{"compound": "Sn2CGe", "space_group": "#160", "system": "(0001) plane strained biaxially by +0.75%", "method": "DFT (LDA)", "unit-cell parameter a [Å]": 3.900, "cell length c [Å]": 19.62, "ρ_calc [g/cc]": 6.209, "average nearest-neighbor distance ⟨dNN⟩ [Å]": 2.305, "minimum first-shell coordination distance d_min of Ge [Å]": 2.523, "d_max from Ge to its first coordination shell [Å]": 2.613}
{"compound": "WMo3Te8", "space_group": "P-6m2", "method": "rev-vdW-DF2", "unit-cell parameter a [Å]": 3.535, "cell length c [Å]": 28.15, "ρ_calc [g/cc]": 8.136, "average nearest-neighbor distance ⟨dNN⟩ [Å]": 2.733, "minimum first-shell coordination distance d_min of Mo [Å]": 2.731, "d_max from Mo to its first coordination shell [Å]": 2.731}
{"compound": "Gd3AlO6", "space_group": "#36", "method": "PBE+U", "unit-cell parameter a [Å]": 9.038, "b-axis lattice constant [Å]": 11.32, "cell length c [Å]": 5.474}
{"compound": "TiGeSi", "space_group": "#22", "system": "-2% uniaxial strain parallel to [001]", "method": "DFT-PBE", "unit-cell parameter a [Å]": 4.966, "b-axis lattice constant [Å]": 8.485, "cell length c [Å]": 8.526, "ρ_calc [g/cc]": 5.494, "average nearest-neighbor distance ⟨dNN⟩ [Å]": 2.565, "minimum first-shell coordination distance d_min of Ti [Å]": 2.564}
{"compound": "GeSb2Se4", "system": "two-dimensional (2D) nanosheet", "method": "rev-vdW-DF2", "unit-cell parameter a [Å]": 3.988, "average nearest-neighbor distance ⟨dNN⟩ [Å]": 2.784, "thickness excluding van der Waals radii [Å]": 10.53, "minimum first-shell coordination distance d_min of Ge [Å]": 2.638, "d_max from Ge to its first coordination shell [Å]": 2.638}
{"compound": "In2GaP3", "space_group": "Imm2", "method": "DFT-PBEsol", "unit-cell parameter a [Å]": 4.042, "b-axis lattice constant [Å]": 12.15, "cell length c [Å]": 5.743, "ρ_calc [g/cc]": 4.619, "average nearest-neighbor distance ⟨dNN⟩ [Å]": 2.420, "minimum first-shell coordination distance d_min of In [Å]": 2.528}
{"compound": "Ge2Sb2S2Te3", "space_group": "Cm", "system": "at 6 GPa", "method": "DFT (r2SCAN)", "unit-cell parameter a [Å]": 12.55, "b-axis lattice constant [Å]": 5.725, "cell length c [Å]": 8.918, "ρ_calc [g/cc]": 6.085, "d_max from Sb to its first coordination shell [Å]": 3.052, "volume change [%]": -15.88}
{"compound": "galena (PbS)", "space_group": "Fm-3m", "method": "DFT-PBE", "unit-cell parameter a [Å]": 6.007, "ρ_calc [g/cc]": 7.330, "average nearest-neighbor distance ⟨dNN⟩ [Å]": 3.004, "experiment": "a = 5.94 Å (295 K, synchrotron X-ray powder diffraction), density 7.6 g/cm³ (cubic, 298 K)"}
{"compound": "CaHfAg2Sn4", "space_group": "#123", "system": "-1.5% uniaxial strain parallel to [110]", "method": "DFT-PBEsol", "unit-cell parameter a [Å]": 4.507, "cell length c [Å]": 8.583, "ρ_calc [g/cc]": 8.660, "average nearest-neighbor distance ⟨dNN⟩ [Å]": 3.072, "minimum first-shell coordination distance d_min of Ag [Å]": 3.043, "d_max from Ag to its first coordination shell [Å]": 3.216}
{"compound": "arsenic triselenide", "system": "two-dimensional (2D) nanosheet", "method": "DFT-PBEsol", "unit-cell parameter a [Å]": 3.717, "b-axis lattice constant [Å]": 9.396, "average nearest-neighbor distance ⟨dNN⟩ [Å]": 2.514, "thickness excluding van der Waals radii [Å]": 5.655}
{"compound": "BaSrHfTiO6", "space_group": "F-43m", "method": "DFT-PBEsol", "unit-cell parameter a [Å]": 8.079, "ρ_calc [g/cc]": 6.894, "average nearest-neighbor distance ⟨dNN⟩ [Å]": 2.155, "minimum first-shell coordination distance d_min of Hf [Å]": 2.073, "d_max from Hf to its first coordination shell [Å]": 2.073}
{"compound": "MoSeTe", "space_group": "#187", "system": "(0001) plane strained biaxially by +3.6%", "method": "rev-vdW-DF2", "unit-cell parameter a [Å]": 3.539, "cell length c [Å]": 13.30, "ρ_calc [g/cc]": 6.964, "average nearest-neighbor distance ⟨dNN⟩ [Å]": 2.665, "minimum first-shell coordination distance d_min of Se [Å]": 2.598, "d_max from Se to its first coordination shell [Å]": 2.598}